Computed values

GGA-PBEsol gives LaCa2Ba [#123] a density of states N(E) averaged over approximately E_F ± 0.2 eV of 1.349 states/eV per atom, a Fermi-surface average of v_F of 2.109 10⁵ m/s, an isotropic shear modulus μ (Hill approximation) of 10.15 GPa, a VRH Young's modulus of 25.49 GPa, an elastic stiffness constant C11 of 26.11 GPa and an elastic stiffness constant C12 of 11.80 GPa.

HSE gives ordered CuIn0.5Ga0.5Se1.5S0.5 [#1] (remark: without LO-TO splitting) a highest Γ-point phonon frequency of 323 1/cm.

GGA-PBEsol gives K4CdAs2 [R-3m] an average volume per atom of 37.5 Å^3/atom. As measured, K4CdAs2 (R-3m) has a volume of 38.42 Å³/atom (diffraction).

r²SCAN predicts that Cs2CoClF5 [I4mm] (remark: doubtful: the cell and its end members may not have kept one structure) has an energy relative to the composition-weighted average of Cs2CoF6 and Cs2CoCl6 in their Fm-3m forms of 30.04 meV atom⁻¹.

MACE-MPA-0 (machine-learned potential) gives GaNi2Ge [#194] (remark: without LO-TO splitting) a highest Γ-point phonon frequency of 236 1/cm.

B1WC gives MnBaKCsBr6 [#156] a maximum spin magnetic moment on a single atom of 4.525 μ_B.

GGA-PBEsol predicts that ordered SnS0.25Se0.5Te0.25 [#12] has an average volume per atom of 26.7 Å^3/atom.

rev-vdW-DF2 gives Hf2PtSSe5 [P3m1] (at 4 GPa) a min. optical phonon freq. at Γ (imag. as negative) of 30.80 1/cm.

PBEsol+DMFT gives La2Ru3Pt [R-3m] (on the lattice of La2Ru3Co) a computed band-gap energy of 0.00 eV.

DFT-LDA predicts that fluorite-type cobalt disilicide [#225] (biaxially strained by +2% in the (111) plane, cell otherwise fixed) has a density of states N(E) averaged over approximately E_F ± 0.2 eV of 0.354 states/eV per atom, a Fermi-surface average of v_F of 7.301 10⁵ m/s, a free-carrier plasma energy averaged over all directions of 6.374 eV, an intraband plasma energy for polarisation parallel to the basal plane of 6.343 eV, a c-axis Drude plasma frequency of 6.436 eV and a directionally averaged resistivity–mean free path product of 9.342 10⁻¹⁶ Ω m². Experimentally, unstrained CoSi2 (Fm-3m) has a plasma energy of 5.8 eV (optical).

HISS predicts that Ru6WNbSi4 [#139] (under uniaxial strain of -0.5% in the [001] direction) has a density of states N(E) averaged over approximately E_F ± 0.4 eV of 0.324 states/eV per atom.

SOGGA predicts that Rb2CaMgSb2 [P-4m2] has a compression modulus of 21 GPa.